Calculated properties

1. HfZrO4 (space group P21), (100) surface, 15.1 Å film: GGA-PBEsol E_vac − E_VBM 7.3 eV
2. Al6As4SbP (space group Cm), (010) facet, film thickness 6.1 Å: PET-OMat-S (machine-learned potential) specific surface energy 0.7 J/m2
3. Bi, (11-20) film, thickness of about 12 Å, with substitution of the outermost Bi by Sn: GGA-PBE computed band gap 0.0 eV
4. Mg-Lu compound Mg3Lu, (111) film, thickness: approx. 10 Å: revPBE mean density of states in a window of roughly ±0.2 eV centred on E_F 0.794 states/eV per atom
5. YCI (space group C2/m), sheet, 1 layer: r2SCAN+D3(BJ) ΔH_f -1.2 eV atom⁻¹
6. hafnium zirconium vanadium hydride (HfZrV4H8) (space group I-4): optB86b-vdW ΔH_f -0.3 eV atom⁻¹
7. WGeSi (space group I4mm), (110) facet, film thickness 9.2 Å: GGA-PBEsol workfunction 4.5 eV
8. CV2 (space group P-3m1), (10-10) facet, film thickness 12.4 Å: GGA-PBEsol workfunction 3.3 eV
9. potassium tin oxide (KSnO3) (space group P4mm): SevenNet-l3i5 (machine-learned potential) elastic stiffness c44 17.61 GPa, polycrystalline Poisson's ratio ν (Hill average) 0.383
10. bct In: GGA-PBE volume 27 A^3/atom [expt.: volume = 25.49 Å³/atom (diffraction)]
11. lithium fluoride (LiF), (110) facet, film thickness 4.3 Å: PBE+D3(BJ) (remark: doubtful: it includes the strain energy of another functional's geometry) specific surface energy 1.2 J/m2 [expt.: LiF (Fm-3m): surface energy = 0.34 J/m² (single crystal)]
12. beryllium cobalt nickel germanide (BeCoNiGe) (space group F-43m): GGA-PBEsol incompressibility 205 GPa
13. zincblende ScN (space group F-43m): PBE0 computed band gap 4.4 eV [expt.: ScN (Fm-3m): band gap = 0.9 eV]
14. rocksalt InN (space group Fm-3m), (001) facet, film thickness 18.6 Å: r2SCAN+D4 CBM depth below vacuum 4.3 eV [expt.: InN (P63mc): electron affinity = 5.8 eV (approximate value)]
15. molybdenum rhenium sulfide (MoReS4) (space group C2/m): r2SCAN+rVV10 (remark: doubtful: it includes the strain energy of another functional's geometry) ΔH_f -0.7 eV atom⁻¹
16. titanium tantalum silicide (TiTaSi4) (space group C2/m), (110) facet, film thickness 3.4 Å: GGA-PBEsol workfunction 3.9 eV
17. InGaSe2 (space group R3m), sheet, 2 layers: PBE0@PBE (remark: doubtful) CBM depth below vacuum 3.8 eV
18. chromium niobium oxide (CrNbO4) (space group I-4m2), (100) facet, film thickness 3.9 Å: GGA-PBEsol CBM depth below vacuum 4.6 eV
19. wurtzite MgTe, (10-10) facet, film thickness 11.9 Å: DFT-LDA specific surface energy 0.4 J/m2
20. hafnium titanium nitride (HfTi2N3) (space group I4/mmm), O_{N} defect (next to 4 Hf and 2 Ti), on 1 of 15 sublattice sites: r²SCAN substitution energy -1.4 eV
21. Co-Ni-Fe compound Co3NiFe8 (space group Pm-3m), Fe_{Co}[0] defect, 24 atoms/cell: GGA-PBEsol avg. 1NN radial relaxation around the defect (+ outward, − inward) 0.001 Å, maximum atomic displacement in the host lattice 0.001 Å
22. Mg2GeSiN4 (space group Pc), S_{N} defect (site 1 of 4), on 1 of 16 sublattice sites: PBE+D3 (remark: doubtful: it includes the strain energy of another functional's geometry) substitution energy 3.0 eV
23. luzonite-type InGa3P4 (space group P-43m): GGA-PBE Voigt–Reuss–Hill shear modulus 43.98 GPa, Hill-averaged Young's modulus 109.5 GPa, frequency of the highest optical mode at Γ in the computed cell 347.1 cm^-1, mixing energy relative to InP and GaP in the F-43m structure 21.36 meV atom⁻¹, polycrystalline Poisson's ratio ν (Hill average) 0.245, Vickers hardness predicted by an empirical model 6.641 GPa
24. scandium gallium oxide (ScGaO3) (space group C2/m): r²SCAN volume 12 A^3/atom
25. rocksalt HfC (space group Fm-3m): GGA-PBE mean density of states in a window of roughly ±0.2 eV centred on E_F 0.133 states/eV per atom
26. Bi4Sb2Te9, sheet: HSE E_vac − E_VBM 5.6 eV
27. HfTiSi4 (space group C2/m): PET-MAD-S 1.6 (machine-learned potential) ΔH_f -0.5 eV atom⁻¹
28. iridium platinum silicide (IrPtSi2) (space group P21/m), (001) facet, film thickness 18.3 Å: GGA-PBE specific surface energy 1.8 J/m2
29. tetragonal HfO2, (100) facet, film thickness 3.6 Å: MACE-MPA-0 (machine-learned potential) specific surface energy 0.9 J/m2
30. Si3SnC2 (space group P321): SevenNet-l3i5 (machine-learned potential) Voigt–Reuss–Hill shear modulus 51.72 GPa, Hill-averaged Young's modulus 134.9 GPa, frequency of the highest optical mode at Γ in the computed cell 992.6 cm^-1, mixing energy relative to SiSn and SiC in the P-6m2 structure 217.0 meV atom⁻¹, polycrystalline Poisson's ratio ν (Hill average) 0.304, longitudinal sound speed in the polycrystalline material 6.603 km s⁻¹
31. GeSb2Se2Te2, sheet: rVV10 cell length a 4.180 Å, separation of the outermost nuclei along the surface normal 11.00 Å
32. Mg3ZnO4 (space group R-3m), (11-20) surface, 4.5 Å film: r²SCAN CBM depth below vacuum 3.3 eV